SevenNet-0 (machine-learned potential) run on sodium lanthanum titanium oxide (NaLaTi₂O₆) in Fm3̄m, P = 1.5 GPa finished: average volume per atom = 11.8 Å3/atom
LDA run on alpha-GaN finished: elastic constant C33 = 402.6 GPa, elastic constant C44 = 94.65 GPa, Poisson's ratio from the Hill-averaged bulk and shear moduli = 0.264, theoretical Vickers hardness (H_v, empirical model) = 16.83 GPa, aggregate compressional wave velocity V_P = 7.488 km/s, transverse wave speed c_T in a polycrystalline solid = 4.242 km/s [observed: C33 381 GPa (wurtzite, single crystal, GaN substrate), C44 105 GPa (wurtzite), Poisson's ratio 0.18 (single crystal, 298 K), Vickers hardness 12 GPa (295 K), longitudinal speed of sound 7.8 km/s (from the single-crystal elastic constants), transverse speed of sound 4.44 km/s (from the single-crystal elastic constants)]
PBE+U run on lithium lanthanum vanadium oxide (LiLaVO₄) in P4/nmm finished: lattice parameter along the a axis = 3.826 Å, lattice parameter c = 12.05 Å
PBE run on RbLiTa2O6 in R32 finished: calculated smallest direct gap = 2.430 eV
LDA run on Cu4CoNiSn2 in Amm2, -1.2% uniaxial strain along [001] finished: average DOS within approximately ±0.2 eV of the Fermi level = 0.568 states/eV per atom, strain energy = 0.869 meV per atom, uniaxial tensile stress (negative in compression) = -1.825 GPa
optB88-vdW run on hafnium ruthenium boride (HfRuB) in P6̄2m finished: average volume per atom = 13.2 Å3/atom
PBEsol run on indium gallium sulfide (InGaS₂), nanosheet, +1% equibiaxial in-plane strain (remark: doubtful) finished: electron affinity = 4.31 eV
rev-vdW-DF2 run on tantalum oxide (Ta₂O₅) in Cmcm finished: average volume per atom = 13.9 Å3/atom [observed: Ta2O5 (Pmmm): volume 12.73 Å³/atom (diffraction)]